First-principles data

Crystal  Space group  Case  Method  Remark  Maximum zone-center phonon frequency (no LO-TO splitting) [1/cm]  lab value
cubic ZnS  -  +0.75% shear, axes [001] and [110]  GGA-PBEsol  without LO-TO splitting  281  unstrained ZnS (F-43m): highest zone-centre phonon = 276.9 cm⁻¹ (inelastic neutron scattering at room temperature)
CaPb3  Pm-3m  -  GGA-PBEsol  without LO-TO splitting  155  -